First-principles data

Calculations on the (100) surface of ScAlTa2O8 (space group Cmmm) (9.7 Å film) with r2SCAN+rVV10 yield a theoretical smallest direct gap of 0.422 eV.

With r2SCAN meta-GGA, we obtain for a two-dimensional crystal of Sn2Pt2SSe7 (space group Cm, no. 8) (2L) a theoretical smallest direct gap of 1.301 eV.

With HSEsol, we obtain for a (110) slab of Sr5N2Se2 (space group C2/m, no. 12) (t_film = 9.2 Å) a theoretical smallest direct gap of 1.604 eV.

With HISS, we obtain for a (110) slab of AgAsO3 (space group C2/m, no. 12) (t_film = 8.2 Å) a theoretical smallest direct gap of 3.942 eV.

Calculations on HgSbTeI (space group Cm) with HSE06 hybrid DFT yield a theoretical smallest direct gap of 1.708 eV and a hole mass (harmonic mean over directions) of 0.412 m_e.

Calculations on a (110) slab of CaMoO4 (calcium molybdate) (space group I4_1/amd, no. 141) (t_film = 7.8 Å) with HSE06 hybrid DFT yield a theoretical smallest direct gap of 5.299 eV. In experiments on bulk CaMoO4 (I41/a), the band gap is 3.87 eV (powder, optical band gap).

With HSE06 hybrid DFT, we obtain for SnTiO3 (tin titanium oxide) (space group P2_1/m, no. 11) a theoretical smallest direct gap of 3.517 eV.

With HSE06 hybrid DFT, we obtain for a thin film exposing the (11-20) face of Sr2AsI (film thickness ~9 Å, plane indexed on the ordered lattice, N replacing the outermost As atoms) a theoretical smallest direct gap of 1.587 eV.

Calculations on a (100) slab of Pb5Se2Te3 (space group Immm, no. 71) (t_film = 8.9 Å) with r2SCAN meta-GGA (remark: doubtful: the cells may differ in a second way, such as a distortion that only some of them made, so their differences needn't come from the stated change) yield a theoretical smallest direct gap of 1.149 eV.

Calculations on Rb4SSe (space group P4/mmm, no. 123) with HSE06 hybrid DFT yield a theoretical smallest direct gap of 2.761 eV.

Calculations on a (11-20) slab of LuTeH (space group P-6m2, no. 187) (t_film = 7.7 Å) with DFT (PBEsol) yield a theoretical smallest direct gap of 1.339 eV.

Calculations on a (010) slab of Cs2Pb2STe2 (space group C2/m, no. 12) (t_film = 7.9 Å) with HSE06 hybrid DFT yield a theoretical smallest direct gap of 2.213 eV.